1. TaNb3P4O4 (#8): DFT (PBEsol) formation energy from the elements -1.2 eV atom⁻¹
2. Ca2ScWS3O3 (#1): vdW-DF-cx (remark: doubtful: it includes the strain energy of another functional's geometry) formation energy from the elements -2.2 eV atom⁻¹
3. RbMgSbI6 (#149): PET-OMat-S (machine-learned potential) (remark: without LO-TO splitting) ω_max(Γ) 202 1/cm
4. zinc-blende ZnS (F-43m), -1% biaxial strain in the (111) plane: PET-MAD-S 1.6 (machine-learned potential) orientation-averaged phonon thermal conductivity at room temperature 46.37 W/mK, κL perpendicular to c at room temperature 43.87 W/mK, κL,c(300 K) 51.36 W/mK, isotopically pure lattice thermal conductivity κ_pure at room temperature, averaged over x, y and z 54.32 W/mK [experimental value: unstrained ZnS (F-43m): thermal conductivity = 18.6 W/(m K) (polycrystal, 99.99% dense, 300 K, steady-state longitudinal heat flow); unstrained ZnS (cubic, F-43m): thermal conductivity = 27 W/(m K) (300 K); unstrained ZnS (zincblende, F-43m): thermal conductivity = 26.5 W/(m K) (273 K)]
5. ErOF (#166): hybrid DFT (HSE06) largest local magnetic moment (spin contribution) 2.968 μB
6. TiRuNi2 (#123): MACE-MPA-0 (machine-learned potential) V/N 13 A^3/atom
7. Na2GeClBr3 (#71): DFT (PBEsol) (remark: without LO-TO splitting) ω_max(Γ) 168 1/cm
8. MgZnO2 (I41/amd), -1.6% uniaxial strain along [001]: DFT (r2SCAN) strain energy 1.555 meV/atom, uniaxial stress (+ tensile, − compressive) -3.200 GPa
9. WCu (#2): r2SCAN+SOC density of electronic states g(E) within roughly 0.4 eV on either side of the Fermi level 0.603 states/eV per atom
10. Pb2HfZrO6 (#44): DFT (r2SCAN) mean clamped-ion dielectric constant 5.292, long-wavelength index of refraction (isotropic average) 2.300
11. HfNiCuIn (#216), under biaxial strain of -3% in the (001) plane, other dimensions fixed: hybrid DFT (HSE06) density of electronic states g(E) within roughly 0.2 eV on either side of the Fermi level 0.275 states/eV per atom, mean Fermi velocity ⟨vF⟩ 5.716 10⁵ m/s, strain energy 29.58 meV/atom, average in-plane stress (tensile positive) -10.85 GPa
12. Y2IrSi (#38), under uniaxial strain of +2% in the [001] direction: hybrid DFT (HSE06) (remark: without LO-TO splitting) ω_max(Γ) 335 1/cm
13. InGa5AlSb7 (#160): hybrid DFT (HSE06) calculated minimum vertical band gap 0.588 eV, directionally averaged hole effective mass (harmonic mean) 0.122 mₑ
14. B2AsSb (#160): DFT (r2SCAN) (remark: without LO-TO splitting) ω_max(Γ) 676 1/cm
15. Ta2Al3 (#83): DFT (r2SCAN) density ρ 9.077 g/cm³, average distance from each atom to its closest neighbor 2.703 angstrom, a-axis lattice constant 6.305 angstrom, length of lattice vector c 4.076 angstrom, mean distance between the tantalum site and the 12 closest atoms 2.848 angstrom
16. CaScCu2Pb2 (#164), biaxially strained by +1.5% in the (0001) plane: SevenNet-0 (machine-learned potential) V/N 23 A^3/atom
17. MoSi3C4 (#156): GFN1-xTB (tight binding) density of electronic states g(E) within roughly 0.2 eV on either side of the Fermi level 0.323 states/eV per atom
18. V4Cr2N3 (#5), lattice fixed to that of Nb2V4N3: PET-OMat-S (machine-learned potential) lowest ω_opt(Γ) (< 0 if imaginary) 131.9 1/cm
19. KNaMg2Si4O10F2 (C2/m), -1.5% uniaxial strain along [100]: DFT (r2SCAN) lowest ω_opt(Γ) (< 0 if imaginary) 81.01 1/cm, mean clamped-ion dielectric constant 2.369, long-wavelength index of refraction (isotropic average) 1.539
20. Sr2IrNi (#160): DFT (LDA) (remark: doubtful: it includes the strain energy of another functional's geometry) formation energy from the elements -0.2 eV atom⁻¹
21. SrGa2B2N (I4/mmm), at 5 GPa: r2SCAN+SOC calculated band-gap energy 0.0 eV
22. Hg2Te2Se3S (Cm), -0.75% biaxial strain in the (001) plane: HSE06+D3(BJ) V/N 25 A^3/atom
23. GaVO4 (P2/c), on the lattice of GaTaO4: DFT (PBEsol) (remark: without LO-TO splitting) ω_max(Γ) 731 1/cm
24. half-Heusler ScNiBi (#216): PET-OMAD-S (machine-learned potential) longitudinal wave velocity of the polycrystalline aggregate 4.376 km s⁻¹, isotropic aggregate VS 2.548 km s⁻¹, Debye temperature ΘD from the average sound velocity 312.6 K